Calculated properties

corundum-type Mg4Ta2O9 (biaxially strained by -2.4% in the (11-20) plane) was studied in r2SCAN meta-GGA, where its lattice parameter along the a axis equals 5.082 Å, its lattice parameter c equals 13.69 Å, its theoretical density equals 6.413 g cm⁻³, its mean NN distance equals 1.947 Å, its shortest Ta–X distance (X in the first shell) equals 1.892 Å and its first-shell Ta bond distance (max.) equals 2.114 Å. Experimentally, unstrained Mg4Ta2O9 (Nb2Mn4O9 type, P-3c1) has a = 5.17, c = 14.143 Å.
WMoP2Br2 (P-6m2) was studied in PBE+D3(BJ) (remark: doubtful: the average over energy may be far from the value at the Fermi level itself, and can even change the other way), where its density of states N(E) averaged over approximately E_F ± 0.2 eV equals 0.795 states/eV per atom.
hafnium titanium niobium nitride (HfTiNbN3) (Imm2) was studied in WC, where its density of states N(E) averaged over approximately E_F ± 0.2 eV equals 0.356 states/eV per atom.
Within EAM (force field), L10 AuCu (+1% equibiaxial strain in (001), other strain components zero) (remark: without LO-TO splitting) is found to have a maximum zone-center phonon frequency (no LO-TO splitting) of 205 cm⁻¹.
CdHgSeTe (R3m) was studied in PBEsol+D3(BJ) (remark: doubtful: it includes the strain energy of another functional's geometry), where its E_f equals -0.24 eV atom⁻¹.
cobalt iridium silicide (Co3Ir2Si10) (C2/m) was studied in r2SCAN meta-GGA, where its E_f equals -0.44 eV atom⁻¹.
magnesium mercury selenide (MgHgSe10) (C2/m) was studied in WC (remark: doubtful: it includes the strain energy of another functional's geometry), where its E_f equals -0.08 eV atom⁻¹.
wurtzite AlP (P63mc) (+1% uniaxial strain along [11-20]) was studied in r2SCAN meta-GGA, where its average ε_∞ equals 7.379. In the lab, unstrained AlP (F-43m) shows an electronic permittivity of 7.54.
potassium niobium oxide (KNbO3) (Amm2) (+0.75% [100]/[010] shear strain) was studied in GGA-PBE, where its calculated E_g equals 2.17 eV.
BaHfO2S (P4/mmm) was studied in MACE-MPA-0 (machine-learned potential), where its volume equals 18.3 Å^3/atom.
Within r2SCAN meta-GGA, lithium cobalt phosphide (LiCo6P4) (P-6m2) is found to have a density of states N(E) averaged over approximately E_F ± 0.4 eV of 0.545 states/eV per atom.
Within GGA-PBEsol, EuSiN2 (P3m1) is found to have a mean Fermi speed of 1.395 10⁵ m/s and a maximum atom-resolved spin moment of 6.521 μB.
Within PBE+D3(BJ), In4Te2SeS (P3m1) (remark: doubtful: the gap is so narrow that the bands may be inverted) is found to have a directionally averaged hole effective mass (harmonic mean) of 0.091 m₀.
BaSrOSe (P4/mmm) was studied in GGA-PBE, where its E_f equals -2.05 eV atom⁻¹.
molysite (FeCl3) (R-3) was studied in rVV10 (remark: not the ground state), where its maximum atom-resolved spin moment equals 3.812 μB. Experiment gives it an ordered moment of 4.3 μB (for Fe, 4.2 K).
Within r2SCAN meta-GGA, B2 CoFe (Pm-3m) (biaxially strained by -1.2% in the (001) plane) is found to have a net magnetization of 2.38 μ_B/atom. Experiment gives unstrained CoFe (CuZn type, Pm-3m) a saturation moment per atom of 2.35 μB (0 K, ordered state).
HfRu3 (Pm-3m) was studied in r2SCAN meta-GGA, where its density of states N(E) averaged over approximately E_F ± 0.2 eV equals 1.044 states/eV per atom, its mean Fermi speed equals 4.896 10⁵ m/s, its spin polarization ratio near the Fermi energy equals -2.50 % and its maximum atom-resolved spin moment equals 0.083 μB.
Within PBE+U, Ni2Se3O8 (C2/c) is found to have a lattice parameter along the a axis of 12.56 Å, a cell length b of 5.292 Å, a lattice parameter c of 11.53 Å and a conventional unit-cell parameter β of 100.5 °.
Within SevenNet-0 (machine-learned potential), Zr2AlC MAX phase (P63/mmc) (+0.5% uniaxial strain along [0001]) is found to have a volume of 17.6 Å^3/atom.
Within GGA-PBEsol, lead tantalum oxide (Pb3Ta2O8) (C2) is found to have an effective mass of electrons of 0.74 m₀.
gallium aluminum selenide (Ga5Al3Se8) (P3m1) (+3% equibiaxial strain in (0001), other strain components zero) was studied in HSE06@PBE, where its calculated minimum direct energy gap equals 1.341 eV.
W2TiGeSi5 (I4mm) was studied in GGA-PBEsol, where its density of states N(E) averaged over approximately E_F ± 0.2 eV equals 0.235 states/eV per atom.
yttrium indium gallium sulfide (Y2InGaS6) (P-6m2) was studied in MACE-MPA-0 (machine-learned potential), where its G_VRH equals 16.03 GPa, its E_VRH equals 44.56 GPa, its elastic stiffness constant C11 equals 81.76 GPa, its elastic stiffness constant C12 equals 64.98 GPa, its elastic stiffness constant C13 equals 56.38 GPa and its elastic stiffness constant C33 equals 87.37 GPa.
tungsten molybdenum rhenium sulfide (W2MoReS8) (P3m1) (uniaxial strain ∥ [11-20]: +1.2%) was studied in PBE+D3(BJ), where its volume equals 17.3 Å^3/atom.